compound  symmetry  case  method  remark  result  experimental value
ordered Cd0.25Zn0.75Se  #215  -  LDA  -  energy of formation -0.6 eV/atom  -
Ba2CoGa  #160  -  PET-OMat-S (machine-learned potential)  -  volume 36 Å³/atom  -
Ca2Pb3O8  C2/m  at 15 GPa  r2SCAN  -  lattice constant a 11.02 Å; lattice constant b 6.433 Å; lattice constant c 5.370 Å; density 7.797 g/cm³; mean distance to the nearest neighbour 2.137 Å; shortest distance from Ca to its first shell of neighbours 2.236 Å  -
CoPt2NiAl4  Cmmm  -  HSE06  -  density of states within about 0.2 eV of the Fermi level 0.280 states/eV per atom  -
scheelite-type AgTcO4  #88  -  LDA  -  volume 12 Å³/atom  volume 13.84 Å³/atom (100 K, diffraction)
Sc4HfNbCo6  #139  -  SevenNet-0 (machine-learned potential)  -  lowest optical phonon at the zone centre (negative if imaginary) 20.76 cm⁻¹  -
In4GaBAs6  C222  -  r2SCAN  doubtful: the gap is so narrow that the bands may be crossed or inverted  calculated band gap 0.1 eV  -
ZrSnPtS6  #156  [1-100]–[0001] shear strain: +0.75%  PET-OMAD-S+D3(BJ) (machine-learned potential)  doubtful: it relaxed to a cell whose proportions differ from the given one's by over 8%; without LO-TO splitting  top optical phonon 360 cm-1  -
ordered Sc0.5Al0.5N  #115  (110)-plane biaxial strain: +1%  PET-MAD-S 1.6+D3(BJ) (machine-learned potential)  -  energy relative to the unstrained cell 1.478 meV/atom; mean in-plane stress, positive in tension 1.787 GPa  -
ZnAlAsO  #29  -  DD-r2SCANH  -  calculated smallest direct gap 1.951 eV  -
B4P3Sb  #38  uniaxial strain ε = -0.75% along [001]  r2SCAN  -  longest distance from Sb to its first shell of neighbours 2.186 Å; mean transverse strain 0.144 %  -
NaLiH4O2BrI  #6  at a pressure of 2 GPa  LDA  without LO-TO splitting  top optical phonon 3301 cm-1  -